r2SCAN run on palmierite-type Sr3V2O8, +3% equibiaxial strain in (10-10) (remark: without LO-TO splitting) finished: highest Γ-point phonon frequency = 877 cm-1
SevenNet-0 (machine-learned potential) run on Ge3CO8 in P1, on the lattice of Si3CO8 (remark: without LO-TO splitting) finished: highest Γ-point phonon frequency = 1042 cm-1
GFN1-xTB (tight binding) run on ordered PbSe0.8Te0.2 in C2/m, no. 12, +1.5% strain along the [001] axis, no transverse cell relaxation (remark: without LO-TO splitting) finished: highest Γ-point phonon frequency = 176 cm-1
PBEsol run on SiO2 in C2221, no. 20, sheared by +2.4% between the [100] and [010] axes (remark: without LO-TO splitting) finished: highest Γ-point phonon frequency = 1232 cm-1 [measured: unstrained SiO2 (rutile (stishovite), P42/mnm): highest zone-centre phonon 967 cm⁻¹ (Raman scattering)]
PBEsol run on La2S3 in Fddd, no. 70 (remark: without LO-TO splitting) finished: highest Γ-point phonon frequency = 286 cm-1
PET-OMAD-S (machine-learned potential) run on Zn3STe2 in Imm2 (remark: without LO-TO splitting) finished: highest Γ-point phonon frequency = 301 cm-1
PBEsol run on ordered CdIn1.5Ga0.5O4 in R-3m, no. 166 (remark: without LO-TO splitting) finished: highest Γ-point phonon frequency = 603 cm-1
PBEsol run on calcite-type GaBO3, -1.6% uniaxial strain parallel to [0001] (remark: without LO-TO splitting) finished: highest Γ-point phonon frequency = 1232 cm-1
HSE06 run on B3 BeSe, +1.2% equibiaxial strain in (111) (remark: without LO-TO splitting) finished: highest Γ-point phonon frequency = 508 cm-1 [measured: BeSe (F-43m): highest zone-centre phonon 501 cm⁻¹ (film, Raman scattering)]
PBEsol run on AlB4P3As2 in R3m (remark: without LO-TO splitting) finished: highest Γ-point phonon frequency = 760 cm-1
SevenNet-0 (machine-learned potential) run on CsPdI3 in C2/m, no. 12 (remark: doubtful: it relaxed to a cell whose proportions differ from the given one's by over 8%; without LO-TO splitting) finished: highest Γ-point phonon frequency = 177 cm-1
SevenNet-l3i5 (machine-learned potential) run on Mg2Co3Ga in R-3m, no. 166 (remark: without LO-TO splitting) finished: highest Γ-point phonon frequency = 316 cm-1